Compound & Space group & Case & Theory & Remark & Result & lab value \\
\hline
TiPdZn2 & F-43m & - & PET-MAD-S 1.6 (machine-learned potential) & - & heat of formation -0.43 eV atom⁻¹ & - \\
tetragonal AgMgCa4 & P4/mmm & - & DFT-r2SCAN & - & heat of formation -0.11 eV atom⁻¹ & - \\
tetragonal GaZn2Y3 (1 1 0) surface & P4/mmm & 7.5 Å thick layer & DFT-PBEsol & - & theoretical E_gap 0.00 eV & - \\
Ba4GeTeI2 & P2/m & neutral Ba vacancy (next to 2 Ge, 3 I and 1 Te), 32-atom cell & DFT-PBEsol & doubtful: the moment doesn't fit the electron count, so bands are partly filled on this k-mesh & total magnetization of the cell 0.985 μ_B; largest atomic spin magnetic moment 0.175 μ_B & - \\
V4GeSiN2 & P-6m2 & Ga substituting for Ge, 1 in 4 & PBEsol+DMFT & - & maximum dynamically screened moment of a d shell in the paramagnetic state 0.302 μ_B; maximum instantaneous local moment of a d shell 1.852 μ_B & - \\
Ti3Rh6FeCo2 & C2/m & - & DFT-PBEsol & not the ground state & crystal density 9.964 g/cm^3; average nearest-neighbor distance ⟨dNN⟩ 2.589 Å; unit cell dimension a 8.994 Å; b 5.361 Å; lattice constant c 6.470 Å; angle between the a and c axes of the conventional cell 92.87 degrees & - \\
scheelite-type yttrium orthoarsenate & - & - & DFT-PBEsol & - & bulk modulus B0 156 GPa & bulk modulus 149 GPa (powder, 295 K, synchrotron XRD in a diamond-anvil cell) \\
tetragonal Al2GaIn2N5 & I-4m2 & v_N^0 (next to 2 Al and 2 Ga), 50-atom cell, μi = μi(pure element) & MACE-MPA-0 (machine-learned potential) & - & formation enthalpy 3.90 eV & - \\
Hf4Zr2TiN7 & R3m & O substituting for N (site 4 of 7), 4.76% O & DFT-PBEsol & - & average DOS within approximately ±0.4 eV of the Fermi level 0.332 states/eV per atom & - \\
tetragonal MnSrSi (1 0 0) surface & P4/nmm & 3.9 Å thick layer & DFT (LDA) & doubtful: it includes the strain energy of another functional's geometry & surface formation energy 1.33 J m-2 & - \\
orthorhombic Al3Zn3Ta2 & Pmmm & v_Zn^0 (next to 4 Al, 4 Ta and 4 Zn), 32 atoms per supercell & r²SCAN+rVV10 & - & average DOS within approximately ±0.4 eV of the Fermi level 0.276 states/eV per atom & - \\
tetragonal Pd2ZrSi2 & I4/mmm & - & DFT-r2SCAN & - & unit cell dimension a 3.933 Å; lattice constant c 10.21 Å & - \\
trigonal Hf4SSe6Te & P3m1 & v_Se^0 (site 1 of 6), 36 atoms per supercell & rVV10 & - & average DOS within approximately ±0.4 eV of the Fermi level 0.330 states/eV per atom & - \\
rhombohedral Zn7S4Te3 & R3m & Se_Te (site 1 of 3), sublattice concentration 1/9 & r²SCAN+rVV10 & doubtful: it includes the strain energy of another functional's geometry & ΔE_sub -0.87 eV & - \\
tetragonal Nb4Mo3TaHf4 & I4mm & - & DFT-PBEsol & - & average volume per atom 18.1 A^3/atom & - \\
MnFe3Pt4Ni8 & Pmm2 & - & DFT-PBEsol & - & average DOS within approximately ±0.4 eV of the Fermi level 0.894 states/eV per atom; spin polarisation of the electronic states near the Fermi level -35.47 %; largest atomic spin magnetic moment 3.358 μ_B & - \\